Compound; Space group; Theory; Calculated least direct gap [eV]; expt.
Cs2PbGeBr6; Fm-3m; HSE06 hybrid DFT; 1.49; -
SnI2; P4_2/mmc; HSE06 hybrid DFT; 1.87; SnI2 (layered 2H-PbI2 type (1T) monolayer, P-3m1): band gap = 2.94 eV (monolayer, film, scanning tunnelling spectroscopy)